{"formula": "CdHgSTe", "sg": "P3m1", "case": "(11-20) surface, 8.7 Å film", "xc": "PBE", "remark": "doubtful: it includes the strain energy of another functional's geometry", "E_surf [J/m2]": 0.06}
{"formula": "ordered SrZr0.5Ti0.5O3", "sg": "Fm-3m", "xc": "SevenNet-0 (machine-learned potential)", "volume per atom [Å³ per atom]": 13.5}
{"formula": "Heusler Ni2MnSn(110) slab", "sg": "Fm-3m", "case": "8.4 Å thick film", "xc": "PBEsol", "electronic density of states near the Fermi level (within about 0.2 eV) [states/eV per atom]": 0.626, "spin polarization around the Fermi energy [%]": -30.77, "maximum site-projected spin moment [μ_B]": 3.677}
{"formula": "ordered W0.5Mo0.5S1.5Se0.5", "sg": "P3m1", "case": "Fe at the Mo position, 1 out of 4", "xc": "r2SCAN", "M_tot per cell [μ_B]": 2, "maximum site-projected spin moment [μ_B]": 2.310}
{"formula": "Mg6O5S", "sg": "P2/m", "case": "neutral vacancy on the Mg sublattice (site 2 of 4), 24-atom supercell", "xc": "PBE+D3", "remark": "doubtful: the moment doesn't fit the electron count, so bands are partly filled on this k-mesh", "M_tot per cell [μ_B]": 0.876, "maximum site-projected spin moment [μ_B]": 0.357}
{"formula": "gamma-copper(I) iodide(110) slab", "sg": "F-43m", "case": "10.6 Å thick film", "xc": "r2SCAN", "mean distance to the closest neighbouring atom [Å]": 2.553, "film thickness t from the outermost nuclear positions [Å]": 8.817, "minimum atomic pair distance r_min [Å]": 2.524}
{"formula": "fct iron platinum", "case": "Au at the Pt position, 25% Au-doped, under +1.6% (001) epitaxial strain", "xc": "revPBE", "electronic density of states near the Fermi level (within about 0.4 eV) [states/eV per atom]": 0.776, "spin polarization around the Fermi energy [%]": -58.44, "M_tot per cell [μ_B]": 13.29, "maximum site-projected spin moment [μ_B]": 2.975}
{"formula": "ordered HfGe0.5Si0.5O4", "sg": "C2/m", "xc": "LDA", "remark": "doubtful", "calculated bandgap [eV]": 1.57}
{"formula": "ZnHgSTe", "sg": "P3m1", "case": "(11-20) surface, 6.5 Å film", "xc": "r2SCAN", "mean distance to the closest neighbouring atom [Å]": 2.407, "film thickness t from the outermost nuclear positions [Å]": 4.672, "minimum atomic pair distance r_min [Å]": 2.241}
{"formula": "AlN", "sg": "Fm-3m", "experiment": "AlN (P63mc): formation enthalpy -76.5 kcal/mol (298 K)", "xc": "PBE", "E_form [eV atom⁻¹]": -1.24}
{"formula": "ordered Hf0.75Zr0.25N", "sg": "Pm-3m", "xc": "PBE", "electronic density of states near the Fermi level (within about 0.4 eV) [states/eV per atom]": 0.291}
{"formula": "CoZnTe2", "sg": "R3m", "xc": "PBEsol", "E_form [eV atom⁻¹]": -0.02}
{"formula": "BeZnO2", "sg": "Pmn2_1", "case": "with -2% equibiaxial strain parallel to (001) in the ordered crystal's frame", "xc": "r2SCAN+D3(BJ)", "calculated largest spacing between adjacent energy levels near the Fermi level [eV]": 2.847, "calculated energy gap between occupied and unoccupied states [eV]": 2.847}
{"formula": "ordered Mg0.5Zn0.5O", "sg": "C2/m", "experiment": "Mg0.5Zn0.5O (alloy, P63mc): band gap 4.5 eV (film)", "xc": "vdW-DF-cx", "calculated E_g^dir [eV]": 2.538}
{"formula": "TaSi2", "sg": "Fddd", "xc": "PBEsol", "electronic density of states near the Fermi level (within about 0.4 eV) [states/eV per atom]": 0.300}
{"formula": "CaNiZnP2", "sg": "I-4m2", "xc": "rVV10", "electronic density of states near the Fermi level (within about 0.4 eV) [states/eV per atom]": 0.421}
{"formula": "ordered In1.5Ga0.5SbN", "sg": "Pm", "xc": "BLYP", "remark": "doubtful: it includes the strain energy of another functional's geometry", "energy relative to the composition-weighted average of In3GaN4 and In3GaSb4 in their Pm forms [meV per atom]": 221.1}
{"formula": "WAl5", "sg": "P6322", "case": "(10-10) surface, 8.5 Å film", "xc": "PBE", "electronic density of states near the Fermi level (within about 0.2 eV) [states/eV per atom]": 0.505}
{"formula": "ordered In0.75Al0.25P", "sg": "Cm", "xc": "PBE", "minimum atomic pair distance r_min [Å]": 2.382}
{"formula": "PbSnSSe(11-20) slab", "sg": "R3m", "case": "6.3 Å thick film", "xc": "LDA", "EA [eV]": 4.28}
{"formula": "ordered Mg3Sb0.5As1.5", "sg": "Cm", "xc": "PBE", "volume per atom [Å³ per atom]": 23.0}
{"formula": "scandium aluminate (ScAlO3)", "sg": "R3c", "case": "(11-20)-oriented surface, 5.1 Å thick film", "xc": "vdW-DF-C09", "ionization energy [eV]": 6.52}
{"formula": "cubic tantalum carbide(001) slab", "case": "8.9 Å thick film", "experiment": "work function 4.3 eV ((001) face, experiment quoted from Aizawa)", "xc": "r2SCAN", "work function φ [eV]": 3.43}
{"formula": "silica (SiO2)", "sg": "Cc", "case": "(010)-oriented surface, 8.8 Å thick film", "experiment": "SiO2 (amorphous): electron affinity 0.9 eV (298 K)", "xc": "HSE06@PBE", "EA [eV]": 4.43}
{"formula": "ordered Cd0.5Zn0.5Te(110) slab", "sg": "I-42d", "case": "11.1 Å thick film", "xc": "PET-OMat-S (machine-learned potential)", "E_surf [J/m2]": 0.22}
{"formula": "RhCuAl4", "sg": "I422", "case": "(100) surface, 11.9 Å film", "xc": "PBE", "work function φ [eV]": 4.23}
{"formula": "Zn2Te3O8", "sg": "C2/c", "case": "(001) surface, 17.3 Å film", "experiment": "bulk Zn2Te3O8 (C2/c): band gap 3.75 eV (single crystal, optical absorption)", "xc": "HSE06@PBE", "calculated bandgap [eV]": 4.82}
{"formula": "Mn2SbPSe6", "sg": "R3", "xc": "r2SCAN", "net spin moment [μ_B/atom]": 0.80}
{"formula": "SnSb2Te4", "sg": "R-3m", "xc": "TPSS", "harmonic average of the effective mass of holes over crystal directions [m_e]": 0.139}
{"formula": "Ru2GeSi", "sg": "P21", "case": "(100) surface, 9.5 Å film", "xc": "rSCAN", "work function φ [eV]": 4.70}
{"formula": "GaAlSb2", "sg": "Cm", "case": "neutral Ga vacancy (site 1 of 3), 36-atom cell", "xc": "LAK", "calculated largest spacing between adjacent energy levels near the Fermi level [eV]": 0.659, "calculated energy gap between occupied and unoccupied states [eV]": 0.000}
{"formula": "ordered In0.5Ga0.5S0.5Se0.5", "sg": "R3m", "xc": "LDA", "remark": "doubtful: it includes the strain energy of another functional's geometry", "E_form [eV atom⁻¹]": -0.58}